Simulation summary

r2SCAN gives NH4LiBeF4 in Pna2_1 (remark: without LO-TO splitting) a highest zone-center phonon frequency of 3444 cm⁻¹.
r2SCAN predicts that AgTa(PO4)2 in C2/m (remark: has imaginary modes; without LO-TO splitting) has a highest zone-center phonon frequency of 1268 cm⁻¹.
r²SCAN+rVV10 predicts that Ge2SbSe3 in P2_1/m (remark: without LO-TO splitting) has a highest zone-center phonon frequency of 260 cm⁻¹.
r²SCAN+U predicts that K3Cu2NiF9 in P-3m1 (remark: has imaginary modes; without LO-TO splitting) has a highest zone-center phonon frequency of 512 cm⁻¹.
r2SCAN gives Nd4N2Se3 in C2/c (remark: without LO-TO splitting) a highest zone-center phonon frequency of 573 cm⁻¹.
r2SCAN gives CaSiTeO6 in P312 (remark: without LO-TO splitting) a highest zone-center phonon frequency of 755 cm⁻¹.
r2SCAN gives Ca3AlN3 in Cmce (remark: without LO-TO splitting) a highest zone-center phonon frequency of 679 cm⁻¹.
r2SCAN predicts that YMoN3 in Ama2 (remark: without LO-TO splitting) has a highest zone-center phonon frequency of 930 cm⁻¹.
r²SCAN+U gives HfVO4 in P2/c (remark: without LO-TO splitting) a highest zone-center phonon frequency of 792 cm⁻¹.
r²SCAN+U gives Sc3TiO6 in P-1 (remark: has imaginary modes; without LO-TO splitting) a highest zone-center phonon frequency of 692 cm⁻¹.
r²SCAN+rVV10 predicts that BaB2S4 in R-3c (remark: without LO-TO splitting) has a highest zone-center phonon frequency of 939 cm⁻¹.
r2SCAN predicts that anti-ReO3 copper(I) nitride (remark: without LO-TO splitting) has a highest zone-center phonon frequency of 668 cm⁻¹. When Cu3N (cubic anti-ReO3, Pm-3m) is measured, the highest zone-centre phonon is 629.1 cm⁻¹ (film, FTIR reflectivity and transmissivity).
r2SCAN predicts that Ta9VO25 in I-4 (remark: without LO-TO splitting) has a highest zone-center phonon frequency of 1030 cm⁻¹.
r2SCAN predicts that FrTa(AsO4)2 in C2/m (remark: has imaginary modes; without LO-TO splitting) has a highest zone-center phonon frequency of 1014 cm⁻¹.
r²SCAN+U gives SmMn(SeO3)2Cl in P-1 (remark: without LO-TO splitting) a highest zone-center phonon frequency of 861 cm⁻¹.
r2SCAN predicts that Pr2(C2O4)(HPO3)2·4H2O in P-1 (remark: without LO-TO splitting) has a highest zone-center phonon frequency of 3674 cm⁻¹.
r²SCAN+rVV10 predicts that Cd2TeSe in R3m (remark: without LO-TO splitting) has a highest zone-center phonon frequency of 178 cm⁻¹.
r²SCAN+U gives CaMg2VF8 in Cmmm (remark: without LO-TO splitting) a highest zone-center phonon frequency of 503 cm⁻¹.
r2SCAN predicts that perovskite LuGaO3 (remark: without LO-TO splitting) has a highest zone-center phonon frequency of 674 cm⁻¹.
r2SCAN predicts that AlN (aluminum nitride) in P4_2/mnm (remark: without LO-TO splitting) has a highest zone-center phonon frequency of 834 cm⁻¹. As measured, AlN (F-43m) has a highest zone-centre phonon of 646 cm⁻¹ (film, infrared spectroscopic ellipsometry).
r2SCAN predicts that KLa2TaO6 in C2/m (remark: without LO-TO splitting) has a highest zone-center phonon frequency of 808 cm⁻¹.
r2SCAN predicts that Au3O4 in P2_1/c (remark: without LO-TO splitting) has a highest zone-center phonon frequency of 584 cm⁻¹.
r2SCAN gives Na2Cu2TeO6 in C2/m (remark: without LO-TO splitting) a highest zone-center phonon frequency of 687 cm⁻¹.
r2SCAN predicts that DyNi4Cd in F-43m (remark: without LO-TO splitting) has a highest zone-center phonon frequency of 299 cm⁻¹.